Computed values

r²SCAN gives Mo2Zn3N4 [P3m1, No. 156] an energy of formation of -0.37 eV/atom.
GGA-PBEsol predicts that In2B [P2_1/m, No. 11] has a theoretical band gap of 0.00 eV.
r²SCAN gives InGa3N4 [Cm] a theoretical band gap of 1.49 eV. Experimentally, InGa3N4 (alloy, P63mc) has a band gap of 2.55 eV (film, 105 nm, 295 K, optical transmission).
r2SCAN+rVV10 gives SnHfCuO5 [P2_1/c, No. 14] a volume of 11.2 Å³/atom.
PBEsol+DMFT at 600 K with a fixed double counting, paramagnetic predicts that AlCu2S3 [Cc, No. 9] has a paramagnet's gap by DMFT of 0.0 eV, a mass enhancement by DMFT of 1.03, an electronic heat capacity coefficient γ by DMFT, per formula unit of 7.8 mJ/(mol K²), a largest instantaneous local moment along one axis by DMFT of 0.45 μB and a paramagnet's largest lasting local moment along one axis by DMFT of 0.04 μB.
r2SCAN+rVV10 predicts that SnCoNiS4 [P3m1, No. 156] has a largest atomic moment of 1.73 μB, a magnetisation of 0.00 T, a size of the spin polarisation at Fermi level of 0.00 % and a lead of parallel spins over the best other order of -100 meV per magnetic atom.
the RPA on a second structure type (on r2SCAN's orbitals) predicts that wurtzite MgTe [P63mc] has a relative energy of the rock-salt form by the RPA of 50 meV per atom.
spin-polarised G0W0 from HSE06 (with r2SCAN+U's spin-orbit coupling added) gives CuY2O4 [Cmce, No. 64] a splitting of the conduction edge between the spins by G0W0 from HSE06 with spin-orbit coupling of 0.00 eV, a band gap by G0W0 from HSE06 with spin-orbit coupling of 3.74 eV and a margin from the conduction edge up to the lowest empty d level by G0W0 from HSE06 with spin-orbit coupling of 0.00 eV.
r²SCAN gives CoCaSrN2 [C2/m, No. 12] an energy of formation of -0.71 eV/atom.
r²SCAN predicts that the (103) surface of La2FeTiAsN3 [P4/nmm] has a surface energy of 1.20 J/m2.
r2SCAN+rVV10 predicts that SnIn2O5 [C2/c, No. 15] has a volume of 12.8 Å³/atom.
r2SCAN+rVV10 predicts that Ge2TeS6 [C2, No. 5] has a volume of 24.9 Å³/atom.